Computed values

LiNdO2 in Pmmn by r2SCAN -> atomic volume 12.5 A^3/atom
MnOF in P4_12_12 by r²SCAN+U -> calculated minimum direct energy gap 0.60 eV
NaLu2PS2 in P-3m1 by r2SCAN -> D_calc 6.03 g/cm^3, energy relative to competing phases 8 meV/atom, cohesive energy Ec 5.17 eV/atom
RbBiClF6 in Pm by HSE06 -> calculated minimum direct energy gap 3.03 eV
NaTa2BS2 in R3m by r2SCAN -> D_calc 8.05 g/cm^3, energy relative to competing phases 59 meV/atom, cohesive energy Ec 6.00 eV/atom, DOS at the Fermi level 0.04 per eV per atom
CsBH4S4 in I-4 by HSE06 -> calculated E_gap 5.33 eV
EuFeO2 in P4/mmm by r²SCAN+U -> total-energy difference between valence configurations (trivalent minus divalent) 0.71 eV per ion, relative volume decrease for the 2+ → 3+ valence transition 7.5 %
Sm2ScN3 in P-3m1 by PBE -> enthalpy of formation -1.51 eV/atom
Nb5Au7 in P3m1 by r2SCAN -> rigidity modulus 61 GPa, E-modulus 166 GPa
FeBPO4(OH)2 in P3_221 by r²SCAN+U -> rigidity modulus 41 GPa, E-modulus 108 GPa
URu2Si2 in I4/mmm by PBEsol -> f-electron excitation energy to the unoccupied bands in the Hubbard-I approximation 3.2 eV
Na2CuNiO4 in C2/m by r²SCAN+U -> largest atom-resolved magnetic moment 0.98 μB, saturation magnetisation μ_0M_s 0.00 T, magnetic energy difference ΔE = E_other − EFM (lowest-energy other order) -6 meV per magnetic atom
YFe4As2 in Pnnm by r2SCAN -> atomic volume 15.1 A^3/atom
CaCoGe in Pnma by r2SCAN -> energy relative to competing phases 163 meV/atom, DOS at the Fermi level 0.52 per eV per atom
Ti3Pd3GeP2 in P-62m by r2SCAN -> enthalpy of formation -0.89 eV/atom
BaZnSb2 in I4/mmm by PBE -> total magnetic moment per atom 0.00 μB/atom
Fe6GaGe in P4/mmm by r2SCAN -> atomic volume 12.1 A^3/atom
Ti2Rh6B in Fm-3m by PBE -> atomic volume 13.6 A^3/atom
BaAlBO4 in R3c by r2SCAN -> total magnetic moment per atom 0.00 μB/atom
CsScCl3 in P6_3/mmc by r²SCAN+rVV10 -> atomic volume 27.9 A^3/atom [observed: volume 28.28 Å³/atom (diffraction)]
NaInS2 in R-3m by G0W0 from r²SCAN, before the exciton -> calculated Eg (G0W0, no excitonic correction) 3.29 eV
Sr2ZnS3 in Pnma by r2SCAN -> calculated minimum direct energy gap 2.80 eV
NiTiTa2O8 in Cmm2 by PBE -> total magnetic moment per atom 0.00 μB/atom
KFePO4 in I-4 by r²SCAN+rVV10 -> enthalpy of formation -2.18 eV/atom